alpha-germanium selenide by rev-vdW-DF2 -> a-axis length 11.07 Å, lattice parameter b 3.898 Å, cell parameter along the c axis 4.373 Å, D_calc 5.334 g/cm3, avg. NN distance rNN 2.585 Å, mean spacing of neighbouring layers 5.537 Å [experiment: a = 10.833, b = 3.836, c = 4.395 Å (orthorhombic alpha-GeSe, single crystal, 250.7 K, Pnma setting, single-crystal XRD, on the paper's own axes), density 5.56 g/cm³ (orthorhombic)]